Simulation summary

With DFT (PBEsol), we obtain for Ta₅V₄ (space group I4/mmm, No. 139) a formation energy from the elements of 0.04 eV atom⁻¹. With MACE-MPA-0 (machine-learned potential), we obtain for YScAl4N6 (space group Pm) (+1.2% uniaxial strain along [001]) a V/N of 10.8 Å³/atom. Calculations on BiCl5 (space group P63/mmc) with PBE0 yield a calculated lowest direct bandgap of 2.508 eV. Calculations on PdCu3Au (space group Cm) (at 8 GPa) with PET-OMat-S (machine-learned potential) yield a V/N of 13.2 Å³/atom. With LAK, we obtain for HfZrCoSi2 (space group C2/m) a density of states within about 0.2 eV of the Fermi energy of 0.621 states/eV per atom. With r2SCAN meta-GGA, we obtain for Ag12AuIn3 (space group P4/mmm) a V/N of 18.1 Å³/atom. Calculations on RbK3Ga4H4 (space group Pm) with SevenNet-0 (machine-learned potential) yield a formation energy from the elements of -0.24 eV atom⁻¹. With DFT (PBEsol), we obtain for TiNi3 (space group R-3m) a V/N of 11.2 Å³/atom. In the lab, TiNi3 (P63/mmc) shows a volume of 11.67 Å³/atom (diffraction). Calculations on tetracobalt nitride (space group Pm3̄m, No. 221) (uniaxially strained by +1% along [001]) with SCAN yield a V/N of 10.2 Å³/atom. Calculations on As₂Bi₄Se₃ (space group P3̄m1, No. 164) with rev-vdW-DF2 yield a formation energy from the elements of -0.20 eV atom⁻¹. Calculations on BaAuAg (space group C2/m) (-2.25% uniaxial strain along [100]) with MACE-MPA-0 (machine-learned potential) yield a V/N of 29.7 Å³/atom. Calculations on AlNiTcTi (space group F4̄3m, No. 216) with r2SCAN meta-GGA yield a mass density of 7.156 g cm⁻³, a ⟨dNN⟩ of 2.593 angstrom, a lattice parameter a of 5.989 angstrom and an avg. NN distance at the Ni site (8 neighbors) of 2.593 angstrom.